First-principles data

We ran PBEsol on Cd5S3Se2 (space group I-4m2) and found that its elastic constant C13 is 51.20 GPa, its elastic constant C33 is 69.13 GPa, its elastic constant C44 is 24.24 GPa, its Poisson's ratio (Hill average) is 0.368, its longitudinal speed of sound in a polycrystal is 3.911 km/s and its transverse speed of sound in a polycrystal is 1.787 km/s.

We ran PBE on TaRuCo2 (space group P4/mmm) and found that its elastic constant C13 is 185.0 GPa, its elastic constant C33 is 368.8 GPa and its elastic constant C44 is 171.3 GPa.

When Ti (P63/mmc) is measured, the C13 is 69.4 GPa (single crystal), the C33 is 181 GPa (hcp alpha, single crystal, ultrasonic) and the C44 is 46.7 GPa (hcp). We ran PBEsol on hexagonal close-packed titanium and found that its elastic constant C13 is 81.99 GPa, its elastic constant C33 is 199.1 GPa and its elastic constant C44 is 41.67 GPa.

When AgCu3O2 (space group R-3m) is calculated with PBEsol, the elastic constant C13 is 85.08 GPa, the elastic constant C33 is 110.1 GPa, the elastic constant C44 is 6.16 GPa, the Poisson's ratio (Hill average) is 0.443, the longitudinal speed of sound in a polycrystal is 3.940 km/s and the transverse speed of sound in a polycrystal is 1.265 km/s.

When ZrAlC2 (space group P4/mmm) is calculated with r²SCAN, the elastic constant C13 is 122.2 GPa, the elastic constant C33 is 314.9 GPa, the elastic constant C44 is 97.89 GPa, the Poisson's ratio (Hill average) is 0.269, the longitudinal speed of sound in a polycrystal is 8.226 km/s and the transverse speed of sound in a polycrystal is 4.627 km/s.

When TiSi4C5 (space group R3m) is calculated with GFN1-xTB (tight binding), the elastic constant C13 is 95.95 GPa, the elastic constant C33 is 354.1 GPa, the elastic constant C44 is 68.45 GPa, the Poisson's ratio (Hill average) is 0.282, the longitudinal speed of sound in a polycrystal is 9.982 km/s and the transverse speed of sound in a polycrystal is 5.497 km/s.

As measured, NbN (hexagonal epsilon-NbN, P63/mmc) has a Poisson's ratio of 0.272 (ceramic, 300 K, ultrasonic interferometry), a longitudinal speed of sound of 8.77 km/s (ceramic, 300 K, ultrasonic interferometry) and a transverse speed of sound of 4.91 km/s (ceramic, 300 K, ultrasonic interferometry). We ran PBEsol on δ′-niobium nitride and found that its elastic constant C13 is 163.9 GPa, its elastic constant C33 is 809.7 GPa, its elastic constant C44 is 276.3 GPa, its Poisson's ratio (Hill average) is 0.258, its longitudinal speed of sound in a polycrystal is 8.382 km/s and its transverse speed of sound in a polycrystal is 4.787 km/s.

When TiWC (space group P3m1) is calculated with PBEsol, the elastic constant C13 is 133.9 GPa, the elastic constant C33 is 485.0 GPa, the elastic constant C44 is 102.9 GPa, the Poisson's ratio (Hill average) is 0.291, the longitudinal speed of sound in a polycrystal is 6.214 km/s and the transverse speed of sound in a polycrystal is 3.376 km/s.

When PbZnTe2 (space group R-3m) is calculated with LDA, the elastic constant C13 is 50.17 GPa, the elastic constant C33 is 99.02 GPa, the elastic constant C44 is 34.17 GPa, the Poisson's ratio (Hill average) is 0.322, the longitudinal speed of sound in a polycrystal is 3.455 km/s and the transverse speed of sound in a polycrystal is 1.772 km/s.

We ran PBE on HgBi2 (space group P6/mmm) and found that its elastic constant C13 is 20.00 GPa, its elastic constant C33 is 91.99 GPa, its elastic constant C44 is 8.32 GPa, its Drude plasma energy (mean over directions) is 7.243 eV, its Drude plasma energy (in the basal plane) is 6.774 eV and its Drude plasma energy (along c) is 8.101 eV.

When CaPbF4 (space group R-3m) is calculated with WC, the elastic constant C13 is 70.68 GPa, the elastic constant C33 is 134.1 GPa, the elastic constant C44 is 33.43 GPa, the Poisson's ratio (Hill average) is 0.356, the longitudinal speed of sound in a polycrystal is 4.555 km/s and the transverse speed of sound in a polycrystal is 2.156 km/s.

When LiCNS (space group P63mc) is calculated with PBEsol, the elastic constant C13 is 10.73 GPa, the elastic constant C33 is 66.57 GPa, the elastic constant C44 is 3.31 GPa, the Poisson's ratio (Hill average) is 0.360, the longitudinal speed of sound in a polycrystal is 4.147 km/s and the transverse speed of sound in a polycrystal is 1.938 km/s.

We ran LDA on HSe (space group P41212) and found that its elastic constant C13 is 15.38 GPa, its elastic constant C33 is 30.34 GPa, its elastic constant C44 is 22.22 GPa and its Poisson's ratio (Hill average) is 0.249.

When GaBN2 (space group P-4m2) is calculated with r²SCAN, the elastic constant C13 is 176.5 GPa, the elastic constant C33 is 525.6 GPa, the elastic constant C44 is 212.6 GPa, the Poisson's ratio (Hill average) is 0.222, the Vickers hardness (empirical estimate) is 27.59 GPa and the longitudinal speed of sound in a polycrystal is 9.780 km/s.

When LaGa2 (space group P6/mmm) is calculated with PW91, the elastic constant C13 is 34.25 GPa, the elastic constant C33 is 101.7 GPa, the elastic constant C44 is 52.24 GPa, the Poisson's ratio (Hill average) is 0.199, the longitudinal speed of sound in a polycrystal is 4.632 km/s and the transverse speed of sound in a polycrystal is 2.840 km/s.

When Mg2CdZnTe4 (space group P3m1) is calculated with PBEsol, the elastic constant C13 is 26.99 GPa, the elastic constant C33 is 70.35 GPa, the elastic constant C44 is 10.92 GPa, the Poisson's ratio (Hill average) is 0.348, the longitudinal speed of sound in a polycrystal is 3.497 km/s and the transverse speed of sound in a polycrystal is 1.688 km/s.

When HfMoC2 (space group P4/mmm) is calculated with PBEsol, the elastic constant C13 is 118.1 GPa, the elastic constant C33 is 679.1 GPa, the elastic constant C44 is 171.2 GPa, the Poisson's ratio (Hill average) is 0.232, the longitudinal speed of sound in a polycrystal is 7.110 km/s and the transverse speed of sound in a polycrystal is 4.201 km/s.

As measured, AuSn (P63/mmc) has a Poisson's ratio of 0.3 (hexagonal, resonance). When δ-AuSn (space group P63/mmc) is calculated with r²SCAN, the elastic constant C13 is 61.50 GPa, the elastic constant C33 is 157.1 GPa, the elastic constant C44 is 25.44 GPa, the Poisson's ratio (Hill average) is 0.378, the longitudinal speed of sound in a polycrystal is 3.196 km/s and the transverse speed of sound in a polycrystal is 1.417 km/s.

When CaZnO2 (space group P-6m2) is calculated with r²SCAN, the elastic constant C13 is 70.98 GPa, the elastic constant C33 is 222.9 GPa and the elastic constant C44 is 66.89 GPa.

When MgScS2I (space group I-4m2) is calculated with PBE, the elastic constant C13 is 41.69 GPa, the elastic constant C33 is 79.67 GPa and the elastic constant C44 is 14.64 GPa.

When NaLiHgTe2 (space group P-4m2) is calculated with PBEsol, the elastic constant C13 is 23.50 GPa, the elastic constant C33 is 46.83 GPa, the elastic constant C44 is 10.66 GPa, the Poisson's ratio (Hill average) is 0.331, the longitudinal speed of sound in a polycrystal is 2.906 km/s and the transverse speed of sound in a polycrystal is 1.461 km/s.

We ran PBEsol on ZnHgS2 (space group P-4m2) and found that its elastic constant C13 is 62.05 GPa, its elastic constant C33 is 91.85 GPa, its elastic constant C44 is 32.36 GPa, its Poisson's ratio (Hill average) is 0.353, its longitudinal speed of sound in a polycrystal is 4.026 km/s and its transverse speed of sound in a polycrystal is 1.918 km/s.

We ran r²SCAN on CsKMgTe2 (space group P-4m2) and found that its elastic constant C13 is 15.00 GPa, its elastic constant C33 is 38.10 GPa, its elastic constant C44 is 5.01 GPa, its Poisson's ratio (Hill average) is 0.351, its longitudinal speed of sound in a polycrystal is 2.879 km/s and its transverse speed of sound in a polycrystal is 1.381 km/s.

When InAl2Bi3 (space group P3m1) (in the InAl2Sb3 lattice) is calculated with PBEsol (remark: doubtful), the elastic constant C13 is 42.28 GPa, the elastic constant C33 is 94.96 GPa and the elastic constant C44 is 15.97 GPa.

When MoSeTe (space group R3m) is calculated with vdW-DF2, the elastic constant C13 is 18.72 GPa, the elastic constant C33 is 55.87 GPa, the elastic constant C44 is 13.59 GPa and the Poisson's ratio (Hill average) is 0.273.

When LiAgIn2S4 (space group I-4) is calculated with PBEsol, the elastic constant C13 is 43.23 GPa, the elastic constant C33 is 63.00 GPa and the elastic constant C44 is 23.84 GPa.

When ScTaO4 (scandium tantalate) (space group I-4m2) is calculated with PBEsol, the elastic constant C13 is 123.8 GPa, the elastic constant C33 is 189.0 GPa, the elastic constant C44 is 32.49 GPa, the Poisson's ratio (Hill average) is 0.358, the longitudinal speed of sound in a polycrystal is 6.408 km/s and the transverse speed of sound in a polycrystal is 3.013 km/s.

We ran PBEsol on IrCu (space group P-6m2) and found that its elastic constant C13 is 159.0 GPa, its elastic constant C33 is 398.8 GPa, its elastic constant C44 is 62.85 GPa, its Poisson's ratio (Hill average) is 0.336, its longitudinal speed of sound in a polycrystal is 4.944 km/s and its transverse speed of sound in a polycrystal is 2.455 km/s.

When B6N5P (space group R3) is calculated with GFN1-xTB (tight binding), the elastic constant C13 is 82.23 GPa, the elastic constant C33 is 796.6 GPa, the elastic constant C44 is 230.8 GPa, the Poisson's ratio (Hill average) is 0.166, the Vickers hardness (empirical estimate) is 41.27 GPa and the longitudinal speed of sound in a polycrystal is 14.30 km/s.

When In3GaSe3S (space group P3m1) is calculated with PBE+D3(BJ), the elastic constant C13 is 12.85 GPa, the elastic constant C33 is 34.63 GPa, the elastic constant C44 is 9.97 GPa and the Poisson's ratio (Hill average) is 0.264.

We ran PBE on SnPbTi2O6 (space group P4mm) and found that its elastic constant C13 is 41.66 GPa, its elastic constant C33 is 46.38 GPa, its elastic constant C44 is 26.67 GPa, its Poisson's ratio (Hill average) is 0.257, its longitudinal speed of sound in a polycrystal is 4.239 km/s and its transverse speed of sound in a polycrystal is 2.424 km/s.

When HfTaC2 (space group P4/mmm) is calculated with PBE, the elastic constant C13 is 123.2 GPa, the elastic constant C33 is 596.1 GPa and the elastic constant C44 is 184.9 GPa.